When Au₂PTe₃I₂ (Pm) (+1% biaxial strain in the (001) plane) is calculated with DFT (PBE), the average DOS within approximately ±0.2 eV of the Fermi level is 0.343 states/eV per atom, the total energy per atom referenced to zero strain is 1.316 meV atom⁻¹ and the average in-plane stress (tensile positive) is 0.701 GPa. When HfWO5 (Amm2) is calculated with DFT (PBE) (remark: doubtful), the average DOS within approximately ±0.2 eV of the Fermi level is 0.066 states/eV per atom. When Ti₄VCrC₄ (C2/m) (-3.6% biaxial strain in the (001) plane, other dimensions held) is calculated with DFT-LDA, the average DOS within approximately ±0.2 eV of the Fermi level is 0.442 states/eV per atom, the total energy per atom referenced to zero strain is 49.28 meV atom⁻¹ and the average in-plane stress (tensile positive) is -22.56 GPa. We ran DFT (PBE) on VTiSiN (R3m) (at 1.5 GPa) and found that its average DOS within approximately ±0.2 eV of the Fermi level is 0.947 states/eV per atom and its mean Fermi speed is 3.050 10⁵ m/s. We ran DFT (PBE) on LaPd₂Si₂ (I4/mmm) (+0.75% biaxial strain in the (001) plane) and found that its average DOS within approximately ±0.2 eV of the Fermi level is 0.502 states/eV per atom, its total energy per atom referenced to zero strain is 0.923 meV atom⁻¹ and its average in-plane stress (tensile positive) is 1.152 GPa. When HfAg₅Sn₂ (Pmm2) (+2% biaxial strain in the (100) plane) is calculated with r2SCAN meta-GGA, the average DOS within approximately ±0.2 eV of the Fermi level is 0.354 states/eV per atom, the total energy per atom referenced to zero strain is 5.772 meV atom⁻¹ and the average in-plane stress (tensile positive) is 2.365 GPa. When Ti2HgN2 (P4mm) is calculated with DFT (PBE), the average DOS within approximately ±0.2 eV of the Fermi level is 0.468 states/eV per atom. When Au₂Zn (Fd3̄m) is calculated with DFT (PBE), the average DOS within approximately ±0.2 eV of the Fermi level is 0.329 states/eV per atom. We ran r2SCAN meta-GGA on Cs₂TlNiF₆ (Fm3̄m) and found that its average DOS within approximately ±0.2 eV of the Fermi level is 0.152 states/eV per atom, its spin polarization near the Fermi level is 99.82 % and its largest single-site spin moment (m_max) is 1.261 μB. When rock salt ScN (Fm3̄m) is calculated with DFT (PBEsol), the average DOS within approximately ±0.2 eV of the Fermi level is 0.029 states/eV per atom. When AgInOSe (P3m1) is calculated with DFT (PBE), the average DOS within approximately ±0.2 eV of the Fermi level is 0.468 states/eV per atom. When NiPt₃GeSi₃ (Pm) (-3.6% biaxial strain in the (010) plane) is calculated with r2SCAN meta-GGA, the average DOS within approximately ±0.2 eV of the Fermi level is 0.270 states/eV per atom. We ran PBE+SOC on Ag₂PdSn (Pm) and found that its average DOS within approximately ±0.2 eV of the Fermi level is 0.389 states/eV per atom. We ran vdW-DF-cx on BiSb₃SeTe₅ (Imm2) (+0.75% biaxial strain in the (001) plane) and found that its average DOS within approximately ±0.2 eV of the Fermi level is 0.573 states/eV per atom. We ran DFT (PBE) on Hf₂Zr₂C₃N (R3̄m) (-2.4% biaxial strain in the (0001) plane) and found that its average DOS within approximately ±0.2 eV of the Fermi level is 0.178 states/eV per atom, its total energy per atom referenced to zero strain is 25.16 meV atom⁻¹ and its average in-plane stress (tensile positive) is -13.80 GPa. When Cu3Au-type NaPb₃ is calculated with DFT (PBEsol), the average DOS within approximately ±0.2 eV of the Fermi level is 0.505 states/eV per atom, the Voigt–Reuss–Hill shear modulus is 13.35 GPa, the E_VRH is 35.91 GPa, the c11 is 50.68 GPa, the c12 is 32.72 GPa and the c44 is 17.40 GPa. When ZrMoN2 (P-3m1) (-1.5% biaxial strain in the (11-20) plane) is calculated with DFT (PBEsol), the average DOS within approximately ±0.2 eV of the Fermi level is 0.333 states/eV per atom, the total energy per atom referenced to zero strain is 10.08 meV atom⁻¹ and the average in-plane stress (tensile positive) is -9.999 GPa. When TiNbGe4 (F222) is calculated with DFT (PBE), the average DOS within approximately ±0.2 eV of the Fermi level is 0.363 states/eV per atom. When a sheet of SnNb2Se6 (on the lattice of SnNb2S6) is calculated with DFT (PBEsol) (remark: doubtful), the average DOS within approximately ±0.2 eV of the Fermi level is 0.436 states/eV per atom. When IrTe₂ (C2/m) (+2% biaxial strain in the (001) plane) is calculated with DFT (PBE), the average DOS within approximately ±0.2 eV of the Fermi level is 0.214 states/eV per atom. We ran DFT (PBEsol) on CuPt-ordered Ga₂AsSb (-0.75% biaxial strain in the (0001) plane) and found that its average DOS within approximately ±0.2 eV of the Fermi level is 0.025 states/eV per atom, its total energy per atom referenced to zero strain is 1.327 meV atom⁻¹ and its average in-plane stress (tensile positive) is -1.009 GPa. When Pd₄Se (P4̄2₁c) (-0.5% biaxial strain in the (001) plane) is calculated with DFT (PBEsol), the average DOS within approximately ±0.2 eV of the Fermi level is 0.455 states/eV per atom, the total energy per atom referenced to zero strain is 0.395 meV atom⁻¹ and the average in-plane stress (tensile positive) is -0.724 GPa. When Sn₅Si₃ (P1) is calculated with DFT-LDA, the average DOS within approximately ±0.2 eV of the Fermi level is 0.198 states/eV per atom. When BaNb₃O₆ (R3m) is calculated with DFT (PBE), the average DOS within approximately ±0.2 eV of the Fermi level is 0.337 states/eV per atom. We ran DFT (PBEsol) on rock-salt CrN (Fm-3m) (on the lattice of VN) and found that its average DOS within approximately ±0.2 eV of the Fermi level is 1.276 states/eV per atom, its mean Fermi speed is 2.217 10⁵ m/s, its spin polarization near the Fermi level is 66.20 % and its largest single-site spin moment (m_max) is 2.082 μB. Experimentally, unstrained CrN (Fm-3m) has an ordered moment of 2.4 μB (for Cr, in the orthorhombic phase below the Néel point, by neutron diffraction). We ran LDA (VWN) on ZrVC₂ (R3̄m) and found that its average DOS within approximately ±0.2 eV of the Fermi level is 0.458 states/eV per atom and its mean Fermi speed is 3.908 10⁵ m/s. We ran DFT (PBE) on InAl₃C₃ (P6̄m2) (-1.5% uniaxial strain along [1-100]) and found that its average DOS within approximately ±0.2 eV of the Fermi level is 0.287 states/eV per atom, its total energy per atom referenced to zero strain is 1.380 meV atom⁻¹ and its uniaxial stress (+ tensile, − compressive) is -2.049 GPa. When CuMg4As3 (P-6m2) is calculated with PBE+D3(BJ), the average DOS within approximately ±0.2 eV of the Fermi level is 0.159 states/eV per atom. We ran SCAN on InGa₃N₃Sb (P3m1) and found that its average DOS within approximately ±0.2 eV of the Fermi level is 0.141 states/eV per atom. When AuO₂ (Fm3̄m) is calculated with DFT (PBE), the average DOS within approximately ±0.2 eV of the Fermi level is 0.815 states/eV per atom and the mean Fermi speed is 3.293 10⁵ m/s. We ran PW91 on BiNb₂Ge₂Sb (P4mm) and found that its average DOS within approximately ±0.2 eV of the Fermi level is 0.282 states/eV per atom. When FePd (R3̄m) (at 3 GPa) is calculated with AM05, the average DOS within approximately ±0.2 eV of the Fermi level is 0.834 states/eV per atom, the mean Fermi speed is 3.947 10⁵ m/s, the spin polarization near the Fermi level is -66.26 % and the largest single-site spin moment (m_max) is 2.839 μB. In experiments on FePd (CuAu (L1_0) type, ordered, P4/mmm) at ambient pressure, the ordered moment is 2.9 μB (for Fe, extrapolated to 0 K, neutron diffraction and magnetization).